DFT results

formula	space group	case	theory	remark	result	experimental value
PtPd4	R-3m	+2% uniaxial strain along [0001], other dimensions held	GGA-PBEsol	-	average nearest-neighbour interatomic distance 2.743 angstrom; d$_{min}$(Pd–first shell) 2.743 angstrom; longest Pd–neighbour distance in the first coordination sphere 2.796 angstrom	-
MgNi$_2$P	Pnma, #62	-	GGA-PBE	-	magnetic moment 0.00 μ_B/atom	-
Pb$_4$HgSnS$_6$	P$\bar{3}$m1, #164	-	GGA-PBE	-	formation energy from the elements -0.43 eV atom⁻¹	-
ScInS$_3$	-	2D sheet, at the lattice parameters of ScInSe$_3$	GGA-PBE	without LO-TO splitting	highest Γ-point phonon frequency 366 cm-1	-
3C-silicon carbide	F$\bar{4}$3m, #216	-	DFT-LDA	doubtful: it includes the strain energy of another functional's geometry	E − E(P3m1) -777.7 meV/atom	-
Sn4GeS5Se5	P3m1	-	PBE+D3(BJ)	-	V/N 23.3 Å^3/atom	-
CdHgZn$_2$Se$_4$	P3m1, #156	P3m1 ordering, 40% unlike pairs	RPBE+D3	doubtful: it includes the strain energy of another functional's geometry	relative energy taking the P3m1 atomic ordering with 20% unlike-species pairs as zero 0.361 meV/atom	-
TaMoN$_2$	P$\bar{6}$m2, #187	-	PET-OMAD-S (machine-learned potential)	-	second-order elastic constant C$_{44}$ 160.3 GPa; Poisson's ratio (Voigt–Reuss–Hill average) 0.277; longitudinal sound velocity v$_l$ (polycrystalline) 6.756 km s⁻¹; polycrystalline shear wave velocity 3.753 km s⁻¹; θ$_D$ from elastic constants 572.7 K	-
Mn$_2$PCl	R$\bar{3}$m, #166	-	PET-OMat-S (machine-learned potential)	doubtful: it relaxed to a cell whose proportions differ from the given one's by over 8%	formation energy from the elements -0.38 eV atom⁻¹	-
EuNi$_9$Ge$_4$	I4/mcm, #140	-	PBE+U	-	formation energy from the elements -0.35 eV atom⁻¹	-
Sc$_2$Pb	P6$_3$/mmc, #194	-	AM05	-	formation energy from the elements -0.40 eV atom⁻¹	-
Sr$_2$PbTi$_3$O$_9$	P4/mmm, #123	P = 4 GPa	GGA-PBEsol	-	computed minimum direct energy gap 2.135 eV	-
CdGeSb2Se5	P3m1, #156	+1% biaxial strain in the (0001) plane	rev-vdW-DF2	-	a 4.101 angstrom; lattice parameter c 15.76 angstrom; density 5.955 g/cm^3; average nearest-neighbour interatomic distance 2.829 angstrom; d$_{min}$(Cd–first shell) 2.843 angstrom; longest Cd–neighbour distance in the first coordination sphere 2.857 angstrom	-
rock-salt lanthanum phosphide	-	-	PET-OMAD-S (machine-learned potential)	-	Voigt–Reuss–Hill shear modulus 20.44 GPa; VRH Young's modulus 55.73 GPa; second-order elastic constant C$_{11}$ 152.5 GPa; second-order elastic constant C$_{12}$ 25.52 GPa; second-order elastic constant C$_{44}$ 7.21 GPa	-
tetragonal lead titanate	P4mm, #99	P = 10 GPa	MACE-MPA-0 (machine-learned potential)	-	V/N 12.1 Å^3/atom	PbTiO3 (P4mm) at ambient pressure: volume = 12.62 Å³/atom (298 K, diffraction)
Sr2NbTiO6	P4/mmm	-	MACE-MPA-0 (machine-learned potential)	without LO-TO splitting	highest Γ-point phonon frequency 562 cm-1	-